Cu1 Ir3 Re2 (Amm2, No. 38)
functional: r2SCAN meta-GGA
volumetric mass density: 20.07 g/cm^3
cohesive energy: 6.76 eV atom⁻¹
DOS at the Fermi level: 0.84 per eV per atom

BiCdO2Cl (I4mm)
functional: HSE06+D3
formation energy per atom: -1.19 eV atom⁻¹

Os2BeB2 (Immm)
functional: r2SCAN meta-GGA
magnetic moment per atom: 0.00 μB/atom

Mn1 O4 Tl2 (Fddd, No. 70)
functional: r2SCAN+rVV10
magnetic moment per atom: 0.14 μB/atom

Ag2 O4 Se1 (Fddd, No. 70)
functional: r2SCAN meta-GGA
magnetic moment per atom: 0.00 μB/atom

Mn1 O4 Sn1 (I4₁md, No. 109)
functional: derived from a Pourbaix diagram (r2SCAN+rVV10, with tabulated energies of ions and oxides)
worst-case Pourbaix instability ΔG_pbx normalised per manganese atom (pH = 0, E = 1.23 to 1.8 V): 1.08 eV

As7 K3 (P-3, No. 147)
functional: r2SCAN+rVV10
atomic volume: 33.6 Å³/atom

Na1 O3 Ru1 (Pnma, No. 62)
functional: r2SCAN+rVV10
highest magnetic moment on any atom: 1.29 Bohr magnetons
volume magnetization μ_0M: 0.00 T
lowest energy among non-FM spin configurations, referenced to FM: -152 meV per magnetic atom